Simulation summary

Task: estimate the DFT (LDA) result for FeNi3 (R-3m).
Answer: net magnetic moment μ 1.0 μB per atom
As measured, FeNi3 (Pm-3m) has a saturation moment per atom of 1.183 μB (magnetic induction).

Task: estimate the DFT (LDA) result for GeSiCSn (Cm) (-0.75% biaxial strain in the (001) plane).
Answer: N(E) within ~0.2 eV of EF 0.284 states/eV per atom

Q: What does rev-vdW-DF2 give for ReTi2WS8 (P3m1)?
A: The maximum site-projected spin moment is 0.454 Bohr magnetons.

Task: estimate the DFT-PBE result for In5NP4 (R3m).
Answer: cell volume per atom 24 Å³ per atom

Task: estimate the DFT-PBEsol result for B3 zinc monoxide.
Answer: D_calc 5.705 g/cm^3, nearest-neighbor distance averaged over all atoms 1.974 angstrom, lattice parameter along the a axis 4.559 angstrom and mean distance between the oxygen site and the 4 closest atoms 1.974 angstrom
Experiment gives ZnO (F-43m) a = 4.47 Å (zinc-blende). Experiment gives ZnO (zincite, P63mc) a density of 5.6 g/cm³.

Q: What does DFT-PBEsol give for GaIn2As3 (I-4m2) (remark: doubtful)?
A: The arithmetic mean of the Voigt and Reuss shear moduli is 29.30 GPa, the Young's modulus (Voigt–Reuss–Hill average) is 75.47 GPa, the C11 is 101.9 GPa, the C12 is 29.21 GPa, the C13 is 45.86 GPa and the C33 is 87.85 GPa.

Q: What does rev-vdW-DF2 give for Al3B5N8 (Imm2) (at 1.5 GPa)?
A: The d_max from N to its first coordination shell is 1.627 angstrom and the relative volume variation is -3.758 %.

Q: What does PET-MAD-S 1.6 (machine-learned potential) give for ordered PbZr0.5Ti0.5O3 (P4mm)?
A: The cell volume per atom is 14 Å³ per atom.

Task: estimate the MS2 result for SnWS3Te (P3m1).
Answer: N(E) within ~0.2 eV of EF 0.549 states/eV per atom

Q: What does DFT-PBEsol give for SnZr3Ba4O12 (P4/mmm) (+2% isotropic strain within the (001) plane)?
A: The lattice strain Δd/d0 of the (001) planes is -0.998 %.

Task: estimate the DFT-r2SCAN result for Re2AuCuO8 (I-4) (remark: doubtful).
Answer: hole eff. mass (directional harmonic avg.) 2.944 m_0

Q: What does GFN1-xTB (tight binding) give for Ge2C3 (R-3m) (remark: doubtful: it relaxed to a cell whose proportions differ from the given one's by over 8%)?
A: The cell volume per atom is 12 Å³ per atom.

Task: estimate the DFT-PBEsol result for PtPd2NiSi4 (Pm).
Answer: lattice parameter along the a axis 5.448 angstrom, b 3.487 angstrom, lattice constant c 5.888 angstrom, D_calc 8.595 g/cm^3, nearest-neighbor distance averaged over all atoms 2.373 angstrom and β (conventional cell) 90.25 deg

Task: estimate the PET-OMat-S (machine-learned potential) result for In3BN4 (P3m1) (remark: without LO-TO splitting).
Answer: highest optical phonon frequency at Γ 1143 cm-1

Q: What does PET-OMAD-S (machine-learned potential) give for PbZnCu2S4 (I-42m)?
A: The lowest ω_opt(Γ) (< 0 if imaginary) is 69.94 cm-1.

Q: What does DFT-r2SCAN give for ordered WSi0.5Ge0.5 (Pmmm)?
A: The D_calc is 13.02 g/cm^3, the nearest-neighbor distance averaged over all atoms is 2.573 angstrom, the lattice parameter along the a axis is 3.252 angstrom, the b is 3.989 angstrom, the lattice constant c is 4.606 angstrom and the mean distance between the tungsten site and the 12 closest atoms is 2.813 angstrom.

Q: What does HSE06@PBE give for Sn2HfS6 (P-3m1) (-3% biaxial strain in the (0001) plane, other dimensions held)?
A: The theoretical energy band gap is 1.8 eV.

Q: What does GW (G0W0@PBE) give for lutetium orthotantalate (LuTaO4) (P-4m2) (remark: doubtful)?
A: The theoretical energy band gap is 2.1 eV.

Task: estimate the DFT-PBE result for Te2Ta2O9 (Fdd2) (remark: doubtful).
Answer: hole eff. mass (directional harmonic avg.) 1.482 m_0

Q: What does DFT-PBEsol give for HfTiNb2N4 (P2/m) (+2% uniaxial strain along [010])?
A: The lattice parameter along the a axis is 5.306 angstrom, the b is 3.148 angstrom, the lattice constant c is 5.355 angstrom, the D_calc is 9.239 g/cm^3, the nearest-neighbor distance averaged over all atoms is 2.163 angstrom and the shortest center-to-vertex distance in the Nb coordination polyhedron is 2.185 angstrom.

Q: What does DFT-r2SCAN give for cubic Ti3Sb?
A: The N(E) within ~0.2 eV of EF is 1.600 states/eV per atom.

Q: What does DFT-r2SCAN give for Nb2Se3 (P21/m) (+2.4% uniaxial strain along [100])?
A: The N(E) within ~0.2 eV of EF is 0.453 states/eV per atom.

Task: estimate the rev-vdW-DF2 result for ordered Hf0.4Zr0.6S1.4Se0.6 (P3m1) (+1.5% isotropic strain within the (0001) plane).
Answer: cell volume per atom 24 Å³ per atom

Q: What does SevenNet-0 (machine-learned potential) give for CrMoO6 (P4/mmm) (remark: without LO-TO splitting)?
A: The highest optical phonon frequency at Γ is 630 cm-1.

Task: estimate the DFT-PBE result for Al5PAs2Sb2 (Cm).
Answer: formation enthalpy -0.4 eV per atom

Q: What does PBE+U give for GdRhSb2 (P4/nmm)?
A: The cell volume per atom is 24 Å³ per atom.

Q: What does revPBE give for TiPbAg2O4 (P-3m1) (at 4 GPa)?
A: The N(E) within ~0.2 eV of EF is 0.490 states/eV per atom, the degree of spin polarisation around EF is 50.83 % and the maximum site-projected spin moment is 0.673 Bohr magnetons.

Task: estimate the PET-OMAD-S (machine-learned potential) result for HgTe5 (Pmna) (remark: without LO-TO splitting).
Answer: highest optical phonon frequency at Γ 142 cm-1

Q: What does DFT (LDA) give for Mo2WTaSe8 (Cm) (remark: doubtful)?
A: The N(E) within ~0.4 eV of EF is 0.268 states/eV per atom.

Q: What does DFT-PBE give for Ag5In3O4 (C2/m)?
A: The formation enthalpy is -0.2 eV per atom.

Task: estimate the optB88-vdW result for ordered Cd0.5Zn0.5Sc2O4 (F-43m) (same cell size and shape as CdZnIn4O8).
Answer: theoretical energy band gap 2.6 eV

Q: What does DFT-r2SCAN give for ordered In0.5AlGa0.5O3 (R3)?
A: The formation enthalpy is -2.6 eV per atom.